Computed values

LDA predicts that MnBiTe3 in C2/m (shear strain of +3% between the [001] and [010] directions) (remark: doubtful) has a density of states within about 0.2 eV of the Fermi level of 0.250 states/eV per atom. PBE predicts that AgPb3 in I4/mmm (+1.5% equibiaxial strain in (100)) has a density of states within about 0.2 eV of the Fermi level of 0.412 states/eV per atom, a mean Fermi velocity of 9.903 10⁵ m/s, an energy relative to the unstrained cell of 0.247 meV/atom and a mean in-plane stress, positive in tension of 0.254 GPa. PBE gives TiIr3Si3Ge in Pm a density of states within about 0.2 eV of the Fermi level of 0.488 states/eV per atom. r2SCAN predicts that MoPF in P-6m2 has a density of states within about 0.2 eV of the Fermi level of 0.783 states/eV per atom, a spin polarisation near the Fermi level of 35.37 % and a largest spin moment on one atom of 0.296 μB. r2SCAN predicts that Ti3NbC4 in P-43m (under uniaxial strain of +1% in the [110] direction) has a density of states within about 0.2 eV of the Fermi level of 0.390 states/eV per atom. r2SCAN predicts that β-FeB has a density of states within about 0.2 eV of the Fermi level of 0.593 states/eV per atom, a spin polarisation near the Fermi level of -35.91 % and a largest spin moment on one atom of 1.958 μB. When it is measured, the ordered moment is 1.1 μB (for Fe, 4 K, magnetisation). PBE+D3(BJ) gives TaPtS2Se2 in P-3m1 (keeping the VPtS2Se2 lattice) a density of states within about 0.2 eV of the Fermi level of 0.353 states/eV per atom. WC predicts that MnFeCo in I4mm (under uniaxial strain of +2% in the [100] direction) has a density of states within about 0.2 eV of the Fermi level of 1.182 states/eV per atom, a mean Fermi velocity of 2.788 10⁵ m/s, a spin polarisation near the Fermi level of 31.70 % and a largest spin moment on one atom of 2.251 μB.